Computed values

Sc₅Hf₃N₈ (No. 166)
functional: DFT (PBEsol)
atomic volume: 11 A^3/atom

CePt2In6Sn (I4/mmm)
functional: r2SCAN+rVV10
atomic volume: 23 A^3/atom

Y₁₆Hf₈N₂₃F (No. 71), NSP calculation
functional: r2SCAN meta-GGA
atomic volume: 13 A^3/atom

Hf₆Rh₇Al₁₆ (No. 225)
functional: r2SCAN meta-GGA
atomic volume: 16 A^3/atom

CuNb₂S₄ (No. 156)
functional: r2SCAN+rVV10
atomic volume: 18 A^3/atom

Zn16Si16As15P16N (C2), no spin
functional: r2SCANh
atomic volume: 20 A^3/atom

TaNb₆Sb (No. 200)
functional: r2SCAN meta-GGA
atomic volume: 18 A^3/atom

Cr8Rh (I4/mmm)
functional: r2SCAN meta-GGA
atomic volume: 13 A^3/atom

HfSn (No. 198)
functional: r2SCAN+rVV10
atomic volume: 22 A^3/atom
experiment: volume = 21.88 Å³/atom (diffraction)

Mn2VO5 (C2/c)
functional: HSE06 hybrid DFT
atomic volume: 12 A^3/atom

BaYb2CoO5 (Pnma)
functional: r2SCAN+U
atomic volume: 13 A^3/atom
experiment: volume = 13.37 Å³/atom (diffraction)

Li₂BaSiTe₄ (No. 121)
functional: HSE06+D3
atomic volume: 29 A^3/atom

MgZnS₂ (No. 122)
functional: r2SCAN meta-GGA
atomic volume: 21 A^3/atom

InCr4Se8 (F-43m)
functional: r2SCAN meta-GGA
atomic volume: 23 A^3/atom

Dy2Fe17C3 (R-3m)
functional: r2SCAN meta-GGA
atomic volume: 12 A^3/atom

Sr23Ni24VO72 (P1)
functional: r2SCAN+U
atomic volume: 12 A^3/atom